DFT results

At the r2SCAN level, the (010) surface of InGaAlAs3 (space group Imm2) (4.1 Å film) shows an electron affinity (EA) of 3.75 eV.

According to PBE, TaCrC₂(112̄0) (space group P6̄m2, hexagonal) (t_film = 3.6 Å) (remark: doubtful) has an average nearest-neighbor distance ⟨d_NN⟩ of 1.965 angstrom, a separation of the film's two opposite outermost atomic planes of 2.118 angstrom and a shortest interatomic distance of 1.914 angstrom.

At the r²SCAN+D3(BJ) level, HfPt₃S₃Se₅ (space group Pm, monoclinic) shows a formation energy of -0.75 eV atom⁻¹.

According to PBEsol, LiBiI₄(1 1 0) (space group Imma, orthorhombic) (t_film = 12.5 Å) has an electron affinity (EA) of 4.16 eV.

According to PBE, neutral V_Ge in a sheet of SnGeSe₄ (36-atom host supercell) (remark: doubtful) has a work function of 5.53 eV.

According to LDA, TaSbNbAsO₁₀ (space group Amm2, orthorhombic) has an average electron effective mass of 0.97 m_0.

According to PBE, Pd₃Ag(1 0 0) (space group I4/mmm, tetragonal) (t_film = 3.9 Å) (remark: doubtful: it includes the strain energy of another functional's geometry) has a surface energy γ of 1.39 J m⁻².

At the PET-OMAD-S (machine-learned potential) level, MoW₂VS₈ (space group Pmm2, orthorhombic) (remark: doubtful: it includes the strain energy of another functional's geometry) shows a formation energy of -0.95 eV atom⁻¹.

At the PBEsol+D3(BJ) level, Pb substituting for Al (site 2 of 3) in GaAl3O6 (space group R3) (1 in 12) (remark: doubtful: it includes the strain energy of another functional's geometry) shows a substitution energy of 7.88 eV.

At the MACE-MPA-0 (machine-learned potential) level, HfZrGeSiO₈ (space group I4̄, tetragonal) shows an incompressibility of 217 GPa.

According to PBEsol, neutral V_Cu in CuCrS₂ (space group R3m, rhombohedral) (28-atom host supercell) has an average outward displacement of the defect's nearest neighbors of 0.004 angstrom and a maximum change in position of a host atom of 0.089 angstrom.

At the PBE+D4 level, Na₂TeO₃(1 0 0) (space group Pma2, orthorhombic) (t_film = 21.2 Å) (remark: doubtful: it includes the strain energy of another functional's geometry) shows a surface energy γ of 0.42 J m⁻².

According to LAK, neutral Zrᵢ in Pb₂ZrTiO₆ (space group P4mm, tetragonal) (30-atom cell, chemical potentials of the pure elements) (remark: doubtful: it includes the strain energy of another functional's geometry) has a formation energy E_f of 3.43 eV.

At the PET-OMAD-S (machine-learned potential) level, SnSi₄C₃Ge₂ (space group P3m1, trigonal) shows a Voigt–Reuss–Hill shear modulus of 62.45 GPa, a modulus of elasticity (Hill average) of 159.3 GPa, an elastic constant C11 of 188.4 GPa, an elastic constant C12 of 73.32 GPa, an elastic constant C13 of 69.83 GPa and an elastic constant C33 of 273.7 GPa.

At the PBE+D3(BJ) level, a 2D sheet of MoSSe (space group P6₃mc, hexagonal) (thickness of 3 layers) shows a theoretical energy band gap of 0.26 eV. Experiment gives MoSSe (P3m1) an optical gap of 1.68 eV (film, 1 layer, photoluminescence).

According to PBEsol, the (10-10) surface of 6H-ZnS (space group P63mc) (4.4 Å film) has an IP of 4.93 eV. When ZnS (phase not stated) is measured, the ionisation energy is 7.5 eV (photothreshold).